manganese tetraboride (MnB4) (P21/c) | vdW-DF3-opt2 | incompressibility 278 GPa; vs lab value: bulk modulus = 254 GPa (monoclinic, Peierls-distorted, synchrotron powder X-ray diffraction in diamond anvil cell)
LiIn (Fd-3m) | GGA-PBE | incompressibility 33 GPa; vs lab value: bulk modulus = 39 GPa (NaTl type)
ZrSiS (P4/nmm) | SCAN | incompressibility 137 GPa; vs lab value: bulk modulus = 141 GPa (tetragonal PbFCl-type, high-pressure synchrotron XRD)
beryllium (Be) (P63/mmc) | r²SCAN, Reuss's bound at 300 K | incompressibility 117 GPa; vs lab value: bulk modulus = 110 GPa (hcp)
2H-molybdenum(IV) selenide | revPBE+D3, Reuss's bound, as under hydrostatic pressure | incompressibility 63 GPa; vs lab value: bulk modulus = 45.7 GPa (2H, high-pressure X-ray diffraction)
cubic SrTiO3 (Pm-3m) | HSEsol | incompressibility 206 GPa; vs lab value: bulk modulus = 174.1 GPa (adiabatic)
eta-TiNi3 (P63/mmc) | HSE | incompressibility 213 GPa
rock-salt caesium hydride | revTPSS | incompressibility 9 GPa; vs lab value: bulk modulus = 8 GPa (NaCl structure)
caesium tetrachloromercurate (Cs2HgCl4) (Pnma) | r²SCAN+D4, Reuss's bound, as under hydrostatic pressure | incompressibility 10 GPa
Ca3Fe2Si3O12 (Ia-3d) | r²SCAN0 | incompressibility 165 GPa; vs lab value: bulk modulus = 157 GPa (andradite, garnet, single crystal, 298 K, adiabatic, 96 mol% andradite)
mullite-type BiMn2O5 | B3LYP | incompressibility 128 GPa; vs lab value: bulk modulus = 138 GPa (synchrotron powder XRD in diamond anvil cell)
pyrochlore-type lanthanum zirconium oxide | rev-vdW-DF2 | incompressibility 163 GPa; vs lab value: bulk modulus = 168 GPa (powder, synchrotron XRD in a diamond anvil cell)
fcc strontium | BLYP | incompressibility 11 GPa; vs lab value: bulk modulus = 12 GPa
chalcopyrite ZnGeP2 (I-42d) | r²SCAN, under hydrostatic pressure | incompressibility 84 GPa; vs lab value: bulk modulus = 79 GPa (energy-dispersive x-ray diffraction in a diamond anvil cell)
rhombohedral Bi (R-3m) | r²SCANh, Reuss's bound, as under hydrostatic pressure | incompressibility 24 GPa; vs lab value: bulk modulus = 31 GPa (polycrystal)
tetragonal barium molybdate(VI) | PBE+U | incompressibility 55 GPa; vs lab value: bulk modulus = 56 GPa (scheelite, high-pressure synchrotron powder X-ray diffraction)
C15 NbCr2 | revPBE | incompressibility 220 GPa; vs lab value: bulk modulus = 229.4 GPa (experiment quoted from Chu et al. 1995)
rock-salt NaCl (Fm-3m), at the r2SCAN geometry | RPA | incompressibility 28 GPa; vs lab value: bulk modulus = 24 GPa (300 K)
β-carborundum | PET-OMAD, Reuss's bound at 300 K, on a structure that the potential relaxed and DFT didn't | incompressibility 207 GPa; vs lab value: bulk modulus = 221 GPa (zinc-blende (B3, 3C), powder, 300 K, in situ synchrotron XRD)
Na2Mg(CO3)2 (R-3) | RPBE, Reuss's bound, as under hydrostatic pressure | incompressibility 44 GPa; vs lab value: bulk modulus = 68.6 GPa (single crystal, synchrotron single-crystal XRD in a diamond-anvil cell)
alpha-beryllium dihydride | B3LYP, Reuss's bound, as under hydrostatic pressure | incompressibility 20 GPa
hexagonal close-packed thulium | AM05 | incompressibility 48 GPa; vs lab value: bulk modulus = 44.5 GPa (hexagonal)
fluorite-type AuIn2 | r²SCAN+rVV10 | incompressibility 76 GPa
fcc palladium | LDA | incompressibility 228 GPa; vs lab value: bulk modulus = 176 GPa (cast)